PET-OMat-S (machine-learned potential) gives Ti3ZrC2As2 (space group P3m1, trigonal) a lowest optical phonon frequency at Γ (imaginary shown as negative) of 118.3 1/cm.
MS-B86bl gives Mg3Sc4Zr (space group P4/mmm, tetragonal) a volume of 24.1 Å³/atom.
optB88-vdW gives Pb2TeBr2 (space group R-3m, rhombohedral) a computed minimum direct energy gap of 1.685 eV.
PBEsol predicts that Mg2Zn3SSe4 (space group R3m, rhombohedral) has a lowest optical phonon frequency at Γ (imaginary shown as negative) of 29.78 1/cm, an average electronic part of the relative permittivity of 6.099, an orientation-averaged phonon thermal conductivity at 300 K of 10.23 W m-1 K-1, a 300 K lattice thermal conductivity (LTC) transverse to the c axis of 11.84 W m-1 K-1, a direction-averaged lattice contribution to the thermal conductivity at 300 K with every element isotopically pure of 10.65 W m-1 K-1 and a direction-averaged n(0) of 2.470.
PBEsol gives wurtzite BN (shear strain of +0.75% between the [11-20] and [1-100] directions) a computed band gap of 4.93 eV. Experiment gives unstrained BN (h-BN, P63/mmc) a band gap of 6.1 eV.
PET-OMAD-S (machine-learned potential) predicts that AlSc2Ga2N5 (space group R-3m, rhombohedral) has a formation energy of -1.14 eV per atom.
RPA@r2SCAN predicts that CdScAsS (space group R3m, rhombohedral) has a formation energy of -0.94 eV per atom.
HSE06 predicts that Ta9Sn2Pb (space group C2/m) (remark: without LO-TO splitting) has a highest Γ-point phonon frequency of 211 1/cm.
r2SCANh gives RbBe3ZnPAs2 (space group Pmm2) a volume of 18.5 Å³/atom.
PBEsol predicts that KSnP (space group R3m, rhombohedral) has a formation energy of -0.37 eV per atom.
r2SCAN+rVV10 gives CdZnTe2 (space group Pmm2) a computed minimum direct energy gap of 1.387 eV.
PBEsol predicts that W2GaSi3 (space group P4mm, tetragonal) has a lowest optical phonon frequency at Γ (imaginary shown as negative) of 138.1 1/cm, a phonon-limited in-plane resistivity ρab at 300 K of 15.94 uOhm cm, a phonon-limited resistivity along the c axis at 300 K of 52.40 uOhm cm, an electron-phonon coupling constant λ of 0.232 and a mean free path of electrons at 300 K of 9.173 nm.
LDA gives MnP-type PtSi a volume of 14.8 Å³/atom. Experimentally, it has a volume of 14.79 Å³/atom (diffraction).
r2SCAN predicts that Cd3HgSb4As4 (space group R3m, rhombohedral) (under biaxial strain of +4.5% in the (0001) plane, other dimensions fixed) (remark: without LO-TO splitting) has a highest Γ-point phonon frequency of 168 1/cm.
LDA predicts that LaCu2Sn3 (space group P6/mmm, hexagonal) (keeping the LaCu2Ga3 lattice) has an electronic density of states near the Fermi level (within about 0.2 eV) of 0.249 states/eV per atom.
HSE06+D3 gives AlAsSiSe (space group P3m1, trigonal) (uniaxially strained by +2% along [11-20]) a computed minimum direct energy gap of 2.172 eV, an E(ε) − E(0) of 3.264 meV/atom and a σ (uniaxial, tension positive) of 2.117 GPa.
r2SCAN predicts that Mg3TaN3 (space group Cmcm) (+2% biaxial strain in the (100) plane, other dimensions held) has an E(ε) − E(0) of 6.199 meV/atom and a direction-averaged in-plane stress σip (positive for tension) of 3.362 GPa.
evGW0@r2SCAN gives SnGeSTe (space group R3m, rhombohedral) (under biaxial strain of +2.4% in the (0001) plane, other dimensions fixed) a computed minimum direct energy gap of 0.290 eV.
PBEsol gives Zr4Au3In (space group P4/mmm, tetragonal) an electronic density of states near the Fermi level (within about 0.2 eV) of 0.941 states/eV per atom, a modulus of rigidity (Hill average) of 43.72 GPa, a Young's modulus E in the Hill approximation of 118.2 GPa, a C11 of 164.1 GPa, a C12 of 99.36 GPa and a C13 of 121.1 GPa.
PET-MAD-S 1.6+D3(BJ) (machine-learned potential) gives LaHBrI (space group P6_3mc, hexagonal) a formation energy of -1.84 eV per atom.
optB88-vdW gives LuCuO2 (space group P6_3/mmc, hexagonal) a volume of 14.9 Å³/atom.
CAM-B3LYP gives BeO (space group P42/mnm) (+2% biaxial strain in the (110) plane) a computed band gap of 12.21 eV. Experimentally, unstrained BeO (P63mc) has a band gap of 10.6 eV.
PBEsol gives LaPtSb (space group F-43m, cubic) a modulus of rigidity (Hill average) of 33.06 GPa, a Young's modulus E in the Hill approximation of 89.06 GPa, a C11 of 167.1 GPa, a C12 of 61.83 GPa and a C44 of 24.00 GPa.
PBEsol predicts that Cd3MgS2Te2 (space group R3m, rhombohedral) has a formation energy of -0.60 eV per atom.
HISS gives Ta3Mn3Ir3Al2Tl (space group Imm2, orthorhombic) a computed band gap of 1.37 eV.
MACE-MPA-0 (machine-learned potential) predicts that Ba3GaO (space group Pm-3m) has a compression modulus of 31 GPa.
PET-OMat-S (machine-learned potential) predicts that Pt4GeSi (space group P4mm, tetragonal) has a formation energy of -0.44 eV per atom.
HSE06 predicts that Sc3InN4 (space group Pm-3m) (-3% uniaxial strain along [111]) has a computed band gap of 1.35 eV.
OFR2 predicts that ScRh3 (space group P6_3/mmc, hexagonal) has a computed band gap of 0.00 eV.
PET-OMat-S (machine-learned potential) predicts that Ca2Mn2Rh2As3P (space group C2, monoclinic) has an aggregate shear-wave velocity VS of 2.701 km s⁻¹ and a Debye temperature ΘD from the average sound velocity of 345.6 K.
HSE06 gives Ta6As5P (space group P-62m) a formation energy of -0.79 eV per atom.
HSE06 gives HfTa2N (space group P4/nmm, tetragonal) (external pressure of 4 GPa) an electronic density of states near the Fermi level (within about 0.2 eV) of 0.449 states/eV per atom.